Computed values

At the DFT-r2SCAN level, PdNiGe2 (P21/m) (at 3 GPa) shows a volume of 14 Å³ per atom.
At the DFT-r2SCAN level, cubic TiAg (Pm-3m) shows a volume of 17 Å³ per atom. When TiAg (P4/mmm) is measured, the volume is 17.17 Å³/atom (diffraction).
At the DFT-PBEsol level, rhombohedral ZnAl2SnO6 (R3) (R3 atomic arrangement with 46% mixed pairs) shows a volume of 10 Å³ per atom.
At the DFT (LDA) level, CaMg5InGa (C2/c) (remark: doubtful: the k-mesh, or the interpolation on it, may be too coarse) shows a volume of 23 Å³ per atom.
According to SevenNet-l3i5 (machine-learned potential), MgLa2CrO6 (R-3) has a volume of 12 Å³ per atom.
According to HSEsol, WRu6Si5 (Cmmm) has a volume of 13 Å³ per atom.
At the r2SCAN+rVV10 level, hexagonal CePtSi (P63/mmc) shows a volume of 20 Å³ per atom.
According to DFT-PBE, cubic Nb3Ni2Si (Fd-3m) has a volume of 15 Å³ per atom.
According to DFT-PBEsol, tetragonal Hf4NbFe5 (P4/mmm) ((110)-layered antiferromagnetic order) has a volume of 15 Å³ per atom.
According to DFT-HSE06, monoclinic ScGaInAlN4 (Pm) has a volume of 13 Å³ per atom.
According to GFN1-xTB (tight binding), RuCo2Si4 (R-3m) has a volume of 14 Å³ per atom.
According to DFT-r2SCAN, post-perovskite magnesium metagermanate (biaxially strained by -1% in the (001) plane) has a volume of 9 Å³ per atom. When unstrained MgGeO3 (C2/c) is measured, the volume is 10.88 Å³/atom (293 K, diffraction).
At the PET-OMAD-S (machine-learned potential) level, cubic ScNi2 (Fd-3m) (uniaxial strain ε = +1% along [001]) shows a volume of 13 Å³ per atom. In experiments on unstrained ScNi2 (Fd-3m), the volume is 13.84 Å³/atom (diffraction).
According to optB88-vdW, rhombohedral ordered InAs0.2Sb0.8 (R3m) has a volume of 35 Å³ per atom.
At the DFT-r2SCAN level, Cd4Be3S6Se (R3m) shows a volume of 21 Å³ per atom.
At the PET-OMat-S (machine-learned potential) level, monoclinic RuAsTe (P21) shows a volume of 20 Å³ per atom.
At the DFT-r2SCAN level, CoPtPd2Si4 (Pm) shows a volume of 14 Å³ per atom.
According to PET-OMat-S (machine-learned potential), tetragonal Nb5Te4 (I4/m) (uniaxial strain ε = +2% along [001]) has a volume of 23 Å³ per atom. Experiment gives unstrained Nb5Te4 (I4/m) a volume of 21.63 Å³/atom (diffraction).
According to MACE-MPA-0 (machine-learned potential), cubic MoCo4Pt (F-43m) (biaxially strained by +1% in the (001) plane) has a volume of 12 Å³ per atom.
According to r2SCAN-L, YGa2AlN4 (I-4) has a volume of 13 Å³ per atom.
According to mBEEF, trigonal Mn6CAs2 (P-31m) (external pressure of 10 GPa) (remark: doubtful: the cell isn't fully relaxed) has a volume of 12 Å³ per atom.
According to DFT-HSE06, tetragonal Hf5Bi4 (I4/m) has a volume of 26 Å³ per atom.
At the DFT-PBEsol level, tetragonal Zr2OF5 (I4/mmm) shows a volume of 17 Å³ per atom.
According to DFT-PBEsol, rhombohedral PbSnO3 (lead metastannate) (R-3) (uniaxial strain ε = +3% along [1-100]) has a volume of 16 Å³ per atom. Experimentally, unstrained PbSnO3 (Fd-3m) has a volume of 15.39 Å³/atom (diffraction).